1. HfSiTa in Fmmm, orthorhombic: PET-OMAD-S (machine-learned potential) lowest Γ-point phonon frequency excluding acoustic modes (imaginary reported as negative) 102.6 1/cm
2. Ca2PtGaO6 in R-3, at 4 GPa: DFT-LDA mean density of states in a window of roughly ±0.2 eV centred on E<sub>F</sub> 0.498 states/eV per atom
3. Ta<sub>5</sub>W in C2/m, monoclinic: HSE06 hybrid DFT calculated energy gap 0.00 eV
4. Au<sub>8</sub>NiPt in P4/m, tetragonal: r2SCAN meta-GGA calculated energy gap 0.00 eV
5. copper (Cu): HSE06 hybrid DFT V/N 12.0 A^3/atom [experiment: volume = 11.58 Å³/atom (diffraction)]
6. ClH<sub>2</sub>LuSe<sub>2</sub> in P2<sub>1</sub>/m, monoclinic: HSE06 hybrid DFT calculated energy gap 2.76 eV
7. CaClI in C2/m, monoclinic, +1.5% strain applied along the [001] axis: rVV10 lowest Γ-point phonon frequency excluding acoustic modes (imaginary reported as negative) 40.58 1/cm
8. Ba<sub>2</sub>S<sub>2</sub>Se<sub>2</sub>Ta in I4/mmm, tetragonal: PET-OMat-S (machine-learned potential) lowest Γ-point phonon frequency excluding acoustic modes (imaginary reported as negative) 55.62 1/cm